Calculated properties

KLiBr2 (space group Cmcm) was studied in DFT (PBEsol), where its energy of formation equals -1.76 eV per atom. Within rMS-RPBEl, Pt2Al3 (space group P-3m1) (remark: doubtful: it includes the strain energy of another functional's geometry) is found to have an energy of formation of -1.06 eV per atom. Measurements on it find a formation enthalpy of -475 kJ/mol (quoted from the de Boer and Pretorius compilations). Ti3VC3 (space group Cmcm) was studied in MS0 (remark: doubtful: it includes the strain energy of another functional's geometry), where its energy of formation equals -0.73 eV per atom. Ru2NiGeSi2 (space group P4/mmm) was studied in DFT (r2SCAN), where its energy of formation equals -0.36 eV per atom. A sheet of Ga3TeSeS (space group Cm) (1 layer) was studied in PBEsol+D3(BJ) (remark: doubtful: it includes the strain energy of another functional's geometry), where its energy of formation equals -0.39 eV per atom. Within DFT (PBEsol), Sc4Cu3Ag3 (space group Amm2) is found to have an energy of formation of -0.25 eV per atom. Mg4RhNi (space group P4/mmm) was studied in hybrid DFT (HSE06) (remark: doubtful: it includes the strain energy of another functional's geometry), where its energy of formation equals -0.33 eV per atom. A free-standing 2D crystal of Mo2S3Te (space group P2/m) (1 layer) was studied in r2SCAN+D3(BJ), where its energy of formation equals -0.77 eV per atom. Within hybrid DFT (HSE06), GeTe2 (space group I-42d) (remark: doubtful: it includes the strain energy of another functional's geometry) is found to have an energy of formation of -0.02 eV per atom. Within r2SCAN+rVV10, SrCaMg4O6 (space group C2/m) (remark: doubtful: it includes the strain energy of another functional's geometry) is found to have an energy of formation of -3.01 eV per atom. MgPb4Se5 (space group C2/m) was studied in hybrid DFT (HSE06), where its energy of formation equals -0.74 eV per atom. Within hybrid DFT (HSE06), Ra2YMoO6 (space group Fm-3m) (remark: doubtful: it includes the strain energy of another functional's geometry) is found to have an energy of formation of -2.75 eV per atom. Within r2SCAN+SOC, IrAuSn4 (space group P4/mmm) (remark: doubtful: it includes the strain energy of another functional's geometry) is found to have an energy of formation of -0.17 eV per atom. Within vdW-DF-cx, Cu4In2SnSb (space group Pm) (remark: doubtful: it includes the strain energy of another functional's geometry) is found to have an energy of formation of 0.03 eV per atom. Within DFT-LDA, La6BiSe5 (space group C2/m) (remark: doubtful: it includes the strain energy of another functional's geometry) is found to have an energy of formation of -1.85 eV per atom. Ca6Pt5Ag (space group Cmmm) was studied in hybrid DFT (HSE06) (remark: doubtful: it includes the strain energy of another functional's geometry), where its energy of formation equals -0.81 eV per atom. Within HSE06+D3(BJ), Sn3TiTe8 (space group R-3m) (remark: doubtful: it includes the strain energy of another functional's geometry) is found to have an energy of formation of -0.25 eV per atom. RuCuGa2 (space group P4/mmm) was studied in TM (remark: doubtful: it includes the strain energy of another functional's geometry), where its energy of formation equals -0.30 eV per atom. Within r2SCAN+D3(BJ), Sc2S2BrI (space group Pmm2) is found to have an energy of formation of -2.16 eV per atom. Within DFT (PBEsol), BaSrLa2Cu2S6 (space group Amm2) is found to have an energy of formation of -1.75 eV per atom. Within MACE-MPA-0 (machine-learned potential), ZnHg3Te4 (space group P-43m) is found to have an energy of formation of -0.26 eV per atom. Hf3TaMn4 (space group P4/mmm) was studied in PET-OMat-S (machine-learned potential), where its energy of formation equals -0.20 eV per atom. Within DFT-LDA, BaMgCu2 (space group R-3m) (remark: doubtful: it includes the strain energy of another functional's geometry) is found to have an energy of formation of -0.01 eV per atom. Within RPA@r2SCAN, Co6Si3Ge (space group Cm) is found to have an energy of formation of -0.13 eV per atom.